Simulation summary

PBEsol predicts that strontium manganite (space group C222_1) (-1.5% biaxial strain parallel to (001)) (remark: not the ground state) has a volume of 11.3 Å³/atom. In the lab, unstrained SrMnO3 (P63/mmc) shows a volume of 11.64 Å³/atom (diffraction).
PBE predicts that Lu2TaNbO8 (space group Immm) has a volume of 13.0 Å³/atom.
LDA gives Zn6B2C3O3 (space group Pmm2) (under 3 GPa) a volume of 10.7 Å³/atom.
PBEsol gives LiFePO4 (space group Pnma) (-2% biaxial strain in the (001) plane) (remark: not the ground state) a volume of 9.9 Å³/atom. When unstrained LiFePO4 (Pnma) is measured, the volume is 10.39 Å³/atom (293 K, diffraction).
PBEsol predicts that WIn2B2 (space group Imm2) has a volume of 15.4 Å³/atom.
PET-OMat-S+D3(BJ) (machine-learned potential) predicts that BiCuSeO (space group P4/nmm) (under 16 GPa) has a volume of 14.8 Å³/atom.
PBE gives ZrCuSiAs (space group P4/nmm) (+2% biaxial strain in the (001) plane) a volume of 16.9 Å³/atom.
SevenNet-l3i5 (machine-learned potential) gives Sn2Si3Ge5 (space group I-4m2) (under uniaxial strain of -1.6% in the [110] direction) a volume of 24.5 Å³/atom.
r²SCAN+rVV10 gives 1T-platinum ditelluride a volume of 25.1 Å³/atom. In experiments on PtTe2 (P-3m1), the volume is 24.43 Å³/atom (diffraction).
r²SCAN+D3(BJ) gives antimony telluride (space group R-3m) (under 4 GPa) a volume of 29.8 Å³/atom. In the lab, Sb2Te3 (R-3m) at ambient pressure shows a volume of 31.24 Å³/atom (diffraction).
PBEsol gives β-tin silicon (+1% biaxial strain parallel to (001)) a volume of 15.2 Å³/atom. As measured, unstrained Si (Fd-3m) has a volume of 20.02 Å³/atom (298 K, diffraction).
MACE-MPA-0+D3(BJ) (machine-learned potential) gives Sr2HfPbO6 (space group Fm-3m) a volume of 14.6 Å³/atom.